Simulation summary

AgAu in P4/mmm by DFT-LDA (remark: doubtful) -> bulk elastic modulus 167 GPa
CdBaAsF(100) surface in P4/nmm, t_film = 8.8 Å by DFT (PBEsol) -> ionization energy 3.55 eV
AlGa3As2P2 in Cm by DFT (PBEsol) -> heat of formation -0.40 eV atom⁻¹
TaNbN2 in Imm2 by LAK -> computed band gap E_g 0.68 eV
quartz (silicon dioxide) in P3_221, (0001) surface plane, t_film = 9.1 Å by rSCAN -> electron affinity 4.49 eV; vs measured: SiO2 (amorphous): electron affinity = 0.9 eV (300 K, approximate)
Al2Ga3P2As3(100) surface in Imm2, t_film = 6.0 Å by PBEsol+D3(BJ) -> ionization energy 5.36 eV
Au2O3 in Fdd2, (010) surface, 6.4 Å film by DFT (PBEsol) -> average nearest-neighbor distance 1.984 angstrom, geometric slab thickness excluding atomic radii 5.222 angstrom, minimum distance between any two atoms 1.966 angstrom
WC-type niobium mononitride(11-20) surface, t_film = 11.8 Å by DFT-LDA -> workfunction 3.92 eV; vs measured: NbN (phase not stated): work function = 3.92 eV
WNbS2Se2 in P3m1, selenium-site antimony (next to 3 Nb), substitution level 1/8 by PBE+D3(BJ) -> mean density of states in a window of roughly ±0.4 eV centred on E_F 0.341 states/eV per atom
WMoGeSi3 in P4mm, Nb substituting for Mo, 1 in 4 by DFT-LDA -> substitution energy 0.00 eV
GeSi3C3Sn in P3m1, germanium-site antimony, substitution level 1/4 by DFT-LDA (remark: doubtful) -> substitution energy 1.23 eV
Na3LiCr2O8 in Amm2 by DFT (PBEsol) -> mean atomic volume 13.2 Å³ per atom
dhcp cobalt(0001) surface in P6_3/mmc, t_film = 14.1 Å by DFT-LDA -> workfunction 5.33 eV; vs measured: Co (hcp, P63/mmc): work function = 5.1 eV ((0001) face, 300 K, photoemission)
ordered Ge0.875Si0.125 in R3m by r2SCAN meta-GGA -> computed largest spacing between adjacent energy levels near the Fermi level 0.511 eV, computed E_LUMO − E_HOMO 0.511 eV
MnBi2Te4 in R-3m, sheet, 2 layers by optB88-vdW -> highest spin moment of any atom 4.352 μ_B
rutile germania(100) surface in P4_2/mnm, t_film = 4.4 Å by PBEsol+D3(BJ) -> ionization energy 8.45 eV
Al2GaInN4 in Pm, aluminum-site magnesium (site 2 of 2), substitution level 1/8 by RPBE (remark: doubtful: it includes the strain energy of another functional's geometry) -> substitution energy 2.41 eV
LiNO3 in R-3c by MACE-MPA-0+D3(BJ) (machine-learned potential) -> mean atomic volume 10.0 Å³ per atom
Ba2SrCaTi4O12 in I4/mmm by DFT (PBEsol) (remark: doubtful: it includes the strain energy of another functional's geometry) -> heat of formation -3.45 eV atom⁻¹
δ-WN in P-6m2, (11-20) surface, 10.0 Å film by DFT (PBEsol) -> workfunction 4.53 eV; vs measured: WN (phase not stated): work function = 5 eV (capacitor top electrode material)
SnGeTiSiO8 in Imm2 by HSE06 hybrid DFT -> computed largest spacing between adjacent energy levels near the Fermi level 3.682 eV, computed E_LUMO − E_HOMO 3.682 eV
BiCdO2Br(010) surface in P2_1/m, t_film = 4.2 Å by DFT (PBE) -> electron affinity 3.49 eV
AuPd in R-3m, neutral gold-site vacancy, 32-site supercell by r2SCAN meta-GGA (remark: doubtful) -> mean density of states in a window of roughly ±0.4 eV centred on E_F 0.638 states/eV per atom
KLaTi2O6 in I-42m, (100) surface, 10.9 Å film by HSE03 -> computed band gap E_g 3.67 eV
HgCd3Cl5Br3 in Cm by PBE+D3(BJ) -> average spacing between adjacent layers 6.017 angstrom
BaSrZr2O6 in I-42m by SevenNet-0 (machine-learned potential) -> frequency of the lowest Γ-point optical mode (negative values denote imaginary frequencies) -55.94 cm-1
Ca2Sb in I4/mmm, (100) surface, 7.1 Å film by DFT (PBEsol) -> average nearest-neighbor distance 3.167 angstrom, geometric slab thickness excluding atomic radii 5.842 angstrom, minimum distance between any two atoms 3.031 angstrom
TiGeN2O in Cc by DFT (PBEsol) -> average bond length from Ti to its 4 closest atoms 1.883 angstrom, average bond length from Ge to its 4 closest atoms 1.832 angstrom
NiAl3 (nickel trialuminide) in R-3m, (11-20) surface plane, t_film = 4.2 Å by DFT (PBEsol) -> workfunction 4.47 eV
Ga2AlInP4 in Cm by DFT (PBEsol) -> average electron effective mass 0.22 m0
WTiCAl in R3m, neutral titanium-site vacancy, 28-atom cell, chemical potentials of the pure elements by RPBE (remark: doubtful: it includes the strain energy of another functional's geometry) -> formation energy 2.76 eV
MoCo6Si6 in P6/mmm by DFT (PBE) -> frequency of the lowest Γ-point optical mode (negative values denote imaginary frequencies) -87.42 cm-1